- hexagonal CoAl6Ge2 (space group P-6, hexagonal): r²SCAN mean atomic volume 16 Å³/atom
- monoclinic XeF3 (space group P21/c, monoclinic): r2SCAN+D3(BJ) E_f -0.7 eV/atom
- β-Li3PO4 (space group Pmn21), -1% uniaxial strain along [100]: PBEsol calculated band-gap energy 6.0 eV [experimental value: unstrained Li3PO4 (Pnma): optical gap 8.16 eV (single crystal, 293 K, optical absorption edge at K = 100 cm-1)]
- orthorhombic Pt3Ni3Cd2 (space group Pmmm, orthorhombic): r²SCAN DOS within ~0.2 eV of E_F 0.642 states/eV per atom, DOS spin polarization near E_F -47.04 %, G_H 63.38 GPa, Young's modulus (Voigt–Reuss–Hill average) 170.3 GPa, maximum site-projected spin moment 0.783 μB, Voigt-Reuss-Hill Poisson ratio ν_VRH 0.343